{"compound": "Ni2LaSi", "space_group": "R-3m, rhombohedral", "experiment": "a = 4.026, c = 15.066 Å (SrCu2Ga type, rhombohedral, single crystal, 300 K, hexagonal setting, single-crystal XRD)", "method": "DFT-PBEsol", "lattice constant a [Å]": 3.973, "lattice constant c [Å]": 14.87, "density [g/cm³]": 6.970, "mean distance to the nearest neighbour [Å]": 2.493, "shortest distance between two atoms [Å]": 2.342}
{"compound": "PtSrAs", "space_group": "P63/mmc, hexagonal", "system": "arsenic-site lead (Pb_{As}), 1 in 8", "method": "AM05", "remark": "doubtful: it includes the strain energy of another functional's geometry", "substitution energy [eV]": 1.8}
{"compound": "hcp Co", "system": "(0001) slab, 11.9 Å film", "experiment": "Co (β (HCP), P63/mmc): mean surface energy = 2.1 J/m²", "method": "DFT-PBEsol", "surface energy [J/m²]": 2.5}
{"compound": "TiO2", "space_group": "Pnma, orthorhombic", "system": "(001) slab, 18.0 Å film", "experiment": "TiO2 (rutile, P42/mnm): mean surface energy = 2.2 J/m² (surface enthalpy)", "method": "DFT-PBEsol", "surface energy [J/m²]": 0.8}
{"compound": "ZnPbO2", "space_group": "P4mm, tetragonal", "system": "sheet, 1 layer", "method": "rVV10", "remark": "doubtful", "electron affinity [eV]": 3.0}
{"compound": "nickeline (NiAs)", "space_group": "P63/mmc", "method": "DFT (LDA)", "density of states within about 0.4 eV of the Fermi level [states/eV per atom]": 0.572}
{"compound": "Sr2CoH6", "space_group": "Fm-3m", "system": "(111) surface, 12.9 Å film", "method": "DFT-PBE", "distance between the film's outermost nuclei [Å]": 10.60, "shortest distance between two atoms [Å]": 1.606}
{"compound": "ordered In0.5Al0.5N", "space_group": "P3m1, trigonal", "system": "neutral aluminum monovacancy (V_{Al}) (site 1 of 2), 32-atom cell", "method": "DFT-PBEsol", "mean outward shift of the defect site's first shell of neighbours [Å]": 0.258, "largest shift of a host atom [Å]": 0.291}
{"compound": "rhombohedral Sb2Te3", "space_group": "R-3m, rhombohedral", "system": "sheet, 2 layers", "method": "DFT (LDA)", "electron affinity [eV]": 4.6}
{"compound": "Al3Cu2", "space_group": "P-3m1, trigonal", "system": "neutral aluminum-on-copper antisite (Al_{Cu}), 30-atom cell", "method": "AM05", "density of states within about 0.4 eV of the Fermi level [states/eV per atom]": 0.320}
{"compound": "ordered Hf0.5Zr0.5Si0.5Ge0.5O4", "space_group": "I-4m2, tetragonal", "method": "DFT (LDA)", "energy of formation [eV per atom]": -3.3}
{"compound": "trirutile-type Bi2MgO6", "method": "DFT-r2SCAN", "elastic constant C13 [GPa]": 102.4, "elastic constant C33 [GPa]": 294.2, "elastic constant C44 [GPa]": 69.64}